Calculated properties

PBE+D2 predicts that tetragonal MgCdTe$_2$ in P-4m2 has a computed band gap of 1.50 eV.
PBE+U gives Sr2FeSb2O8 in C2/m a formation energy of -2.19 eV per atom.
PBEsol predicts that HfZr3O8 in Pmm2 (+2.25% shear strain between [100] and [010]) (remark: doubtful) has a hole mass (harmonic mean over directions) of 1.453 m_e.
GFN1-xTB (tight binding) predicts that trigonal SiSn in P-3m1 has a volume of 27.0 Å³ per atom.
PET-MAD-S 1.6 (machine-learned potential) predicts that rhombohedral AgCuAl$_2$ in R3m ((11-20) biaxial strain, ε = +1%) has an energy relative to the unstrained cell of 1.457 meV/atom and a mean in-plane stress, positive in tension of 1.567 GPa.
PBEsol gives ordered In0.5Ga0.5AlO3 in R3, #146 ((0001) biaxial strain, ε = -3.6%) a lattice constant a of 4.839 Å, a lattice constant c of 13.69 Å, a density of 6.002 g/cm³, a mean distance to the nearest neighbour of 1.875 Å, a shortest distance from Al to its first shell of neighbours of 1.839 Å and a longest distance from Al to its first shell of neighbours of 1.963 Å.
PET-MAD-S 1.6 (machine-learned potential) predicts that tetragonal Si$_3$C$_2$Ge in I-4m2 has a formation energy of 0.11 eV per atom.
PBEsol gives rhombohedral Sn$_4$S$_7$Se in R3m ((0001) biaxial strain, ε = +1.2%) (remark: doubtful) a hole mass (harmonic mean over directions) of 0.790 m_e.
r2SCAN predicts that CuO in P63mc has a density of states within about 0.2 eV of the Fermi level of 1.077 states/eV per atom and a mean Fermi velocity of 2.388 10⁵ m/s.
optB88-vdW predicts that monoclinic HfSnS$_2$Se$_2$ in Cm ((001) biaxial strain, ε = +1.6%) has a volume of 26.3 Å³ per atom.
r²SCAN+rVV10 gives monoclinic ZrTi$_3$Si$_3$Ge in Pm ((001) biaxial strain, ε = +1.2%) a density of states within about 0.2 eV of the Fermi level of 0.275 states/eV per atom.
PBEsol predicts that WMoS3Se in P3m1 (-4.5% uniaxial strain along [0001], other dimensions held) has a computed smallest direct gap of 1.181 eV.
PBE+U gives monoclinic AgNiP$_2$O$_7$ in Cc a lattice constant a of 16.51 Å, a lattice constant b of 4.994 Å, a lattice constant c of 8.702 Å and a β of the conventional cell of 121.6 °.
optB88-vdW gives In4AlN5 in R-3m (on the lattice of Sc4AlN5) a computed band gap of 1.42 eV.
r²SCANh gives trigonal CuAgB$_2$H$_8$ in P3m1 (lattice fixed to that of NaAgB$_2$H$_8$) a computed band gap of 3.37 eV.
MACE-MPA-0 (machine-learned potential) gives tetragonal AlScTa$_2$O$_8$ in I-4 a formation energy of -3.15 eV per atom.
r2SCAN predicts that TiTaAl2 in C2/m (+1.5% uniaxial strain along [010], other dimensions held) has a density of states within about 0.4 eV of the Fermi level of 0.575 states/eV per atom.
r2SCAN gives Co3Fe in P-6m2 a density of states within about 0.2 eV of the Fermi level of 0.931 states/eV per atom, a mean Fermi velocity of 2.763 10⁵ m/s, a spin polarisation near the Fermi level of -73.64 % and a largest spin moment on one atom of 2.765 μB.
PBE predicts that SnSiGe2 in P3m1 (+2% biaxial strain in the (0001) plane) has a strain normal to the (0001) plane of -0.604 %.
PBE predicts that monoclinic CoCuGeSi in Pm (uniaxial strain ∥ [010]: -0.8%) has a volume of 13.5 Å³ per atom.
PBEsol predicts that Tl-2201 (Tl$_2$Ba$_2$CuO$_6$) in I4/mmm has a density of states within about 0.4 eV of the Fermi level of 0.129 states/eV per atom.
PBE predicts that Pd3IrPt2Ge3 in Pm (-1.5% biaxial strain in the (010) plane) has a density of states within about 0.2 eV of the Fermi level of 0.295 states/eV per atom.
mBJ predicts that baddeleyite (ZrO$_2$) has a computed band gap of 4.63 eV. In the lab, it shows a band gap of 5.5 eV.
PBE+D3(BJ) predicts that cubic MgZnIn$_4$O$_8$ in F-43m has a mean electron effective mass of 0.20 electron masses.
LDA predicts that orthorhombic Li$_2$AgSb in Cmcm ((001) biaxial strain, ε = +2.4%) has a lowest optical phonon at the zone centre (negative if imaginary) of 19.00 cm⁻¹.
HSEsol gives a sheet of CrAsSe4 (remark: doubtful: the k-mesh, or the interpolation on it, may be too coarse) a net magnetic moment of 0.43 μB per atom.
PET-OMAD-S (machine-learned potential) gives cubic CaF$_2$ a volume of 13.3 Å³ per atom. Measurements on CaF2 (Fm-3m) find a volume of 13.59 Å³/atom (298 K, diffraction).
PBE predicts that Mn3Co3Pt2 in P4mm (-1.2% uniaxial strain along [110]) (remark: not the ground state) has a density of states within about 0.2 eV of the Fermi level of 0.947 states/eV per atom, a spin polarisation near the Fermi level of -31.98 %, a largest spin moment on one atom of 3.456 μB, an energy relative to the unstrained cell of 1.089 meV/atom and a uniaxial stress, positive in tension of -2.562 GPa.
PET-OMat-S (machine-learned potential) gives chalcopyrite AgGaSe2 in I-42d (+1.6% uniaxial strain along [100], other dimensions held) an energy relative to the unstrained cell of 1.371 meV/atom and a uniaxial stress, positive in tension of 1.053 GPa.
AM05 predicts that tetragonal Mo$_5$As$_4$ in I4/m has a volume of 16.6 Å³ per atom.
PBE gives NiAs-type IrSn (uniaxial strain ∥ [1-100]: +1.5%) a density of states within about 0.2 eV of the Fermi level of 0.420 states/eV per atom, a mean Fermi velocity of 7.321 10⁵ m/s, an energy relative to the unstrained cell of 1.453 meV/atom and a uniaxial stress, positive in tension of 1.542 GPa.
PET-MAD-S 1.6 (machine-learned potential) predicts that rhombohedral MgZnSe$_2$ in R-3m has a bulk modulus of 71 GPa.